{"compound": "CdB2ZrO6", "space_group": "R-3", "system": "+1% biaxial strain in the (0001) plane", "method": "GGA-PBEsol", "volume per atom [Å³/atom]": 11}
{"compound": "cubic SrZrO3", "method": "MACE-MPA-0+D3(BJ) (machine-learned potential)", "volume per atom [Å³/atom]": 15, "observed": "SrZrO3 (Pnma): volume 13.79 Å³/atom (diffraction)"}
{"compound": "Rb3BiSbCl9", "space_group": "No. 156", "method": "GGA-PBE", "electron band mass [m0]": 1.00}
{"compound": "MnTe (manganese telluride)", "space_group": "No. 194", "method": "DFT-LDA", "volume per atom [Å³/atom]": 22, "observed": "MnTe (Fm-3m): volume 26.73 Å³/atom (diffraction)"}
{"compound": "AgCrSeTe", "space_group": "R3m", "system": "at 2 GPa", "method": "GGA-PBEsol", "volume per atom [Å³/atom]": 25}
{"compound": "CdCl2-type NiCl2", "system": "biaxially strained by -1.5% in the (0001) plane", "method": "PBE+D3(BJ)", "total magnetic moment per atom [μB/atom]": 0.7}
{"compound": "SrTiO3 (strontium titanium oxide)", "space_group": "No. 38", "method": "GGA-PBE", "electron band mass [m0]": 0.66, "observed": "SrTiO3 (phase not stated): electron mass 5.1 m_e (7.5e+19 carriers per cm³, 4.2 K, density-of-states, all ellipsoids, n-type hydrogen-reduced, magnetic susceptibility)"}
{"compound": "MgCu2S2Se", "space_group": "No. 156", "method": "SevenNet-0 (machine-learned potential)", "remark": "without LO-TO splitting", "highest optical phonon frequency at Γ [1/cm]": 342}
{"compound": "NaAgO", "space_group": "I4/mmm", "method": "r2SCAN meta-GGA", "a [angstrom]": 9.415, "length of lattice vector c [angstrom]": 4.594, "calculated density [g/cc]": 4.790, "mean nearest-neighbour (NN) spacing [angstrom]": 2.148, "observed": "a = 9.52, c = 4.617 Å"}
{"compound": "NaAg4I5 (sodium silver iodide)", "space_group": "No. 12", "method": "PET-MAD-S 1.6 (machine-learned potential)", "bulk elastic modulus [GPa]": 30}
{"compound": "intermetallic WPt3", "space_group": "No. 139", "system": "biaxially strained by -0.75% in the (001) plane", "method": "GGA-PBE", "a [angstrom]": 3.890, "length of lattice vector c [angstrom]": 8.150, "calculated density [g/cc]": 20.71, "mean nearest-neighbour (NN) spacing [angstrom]": 2.750, "min. W–1NN distance [angstrom]": 2.750, "longest W–X distance (X = first-shell neighbor) [angstrom]": 2.817}
{"compound": "SnGe2STe2", "space_group": "No. 8", "system": "under uniaxial strain of +1% in the [010] direction", "method": "PW91", "theoretical Eg (direct) [eV]": 0.617}